Simulation summary

* GeHg2SnO5 in P3m1, at 1.5 GPa: r2SCAN+D3(BJ) V/N 14.0 Å3/atom
* VCuCl2F in P2/m: PET-OMat-S (machine-learned potential) V/N 19.0 Å3/atom
* CsO in Immm, at 1 GPa: AM05 V/N 24.9 Å3/atom [experimental value: CsO (Immm) at ambient pressure: volume 26.11 Å³/atom (diffraction)]
* RbPbI2Br in Pmmm, at 8 GPa: PBEsol V/N 32.9 Å3/atom
* RuCoNi2Si8 in Cm: SevenNet-0 (machine-learned potential) V/N 13.7 Å3/atom
* Ga2Al2N3As in Cm: SevenNet-0 (machine-learned potential) V/N 14.0 Å3/atom
* alpha-quartz GeO2, +2.4% biaxial strain in the (0001) plane: rigid-ion Morse (force field) (remark: doubtful) V/N 17.3 Å3/atom [experimental value: unstrained GeO2 (P3121): volume 13.54 Å³/atom (298 K, diffraction)]
* BaAl2TiO6 in I-42m: RPBE V/N 11.4 Å3/atom
* NaCl-type TlBr, +1.2% uniaxial strain along [001]: PBE V/N 39.1 Å3/atom [experimental value: unstrained TlBr (Pm-3m): volume 31.52 Å³/atom (diffraction)]
* Ti2BiAlO6 in P4/mmm, at 5 GPa: PBEsol V/N 11.4 Å3/atom
* AuIn2 in Fm-3m: BLYP+SOC V/N 27.6 Å3/atom [experimental value: volume 22.91 Å³/atom (diffraction)]
* Pb6HgZnS8 in P2/m: optB88-vdW V/N 27.0 Å3/atom
* β-ZnP2O6, +1% uniaxial strain along [100]: PBEsol V/N 13.5 Å3/atom [experimental value: unstrained ZnP2O6 (Cc): volume 13.17 Å³/atom (293 K, diffraction)]
* Ba2ZrTiO6 in Fm-3m, at 20 GPa: LDA V/N 12.1 Å3/atom
* GeSi3O8 in Cmmm: rSCAN V/N 8.2 Å3/atom
* ordered ZrS0.75Se1.25 in P3m1: PBE+D3(BJ) V/N 23.0 Å3/atom
* WSe3 in P-421m: PBE+D3(BJ) V/N 33.4 Å3/atom
* HfVPtTe6 in P3m1, +1.5% biaxial strain in the (0001) plane: PBE+D3(BJ) V/N 26.5 Å3/atom
* WSnS3Te in P21/m: rVV10 V/N 24.3 Å3/atom
* Ta2W in Fmmm, +0.75% uniaxial strain along [100]: EAM (force field) V/N 17.2 Å3/atom
* AuI in P42/ncm, +3% biaxial strain in the (001) plane: LDA V/N 30.5 Å3/atom [experimental value: unstrained AuI (P42/ncm): volume 32.48 Å³/atom (diffraction)]
* GaAl2As2P in Cm, +2.4% uniaxial strain along [100]: PBE V/N 23.0 Å3/atom
* Rh5B4 in P63/mmc, -1.5% uniaxial strain along [11-20]: r2SCAN V/N 10.8 Å3/atom [experimental value: unstrained Rh5B4 (P63/mmc): volume 10.72 Å³/atom (diffraction)]
* ordered Si0.5Sn0.5 in Fm-3m: PBEsol V/N 21.8 Å3/atom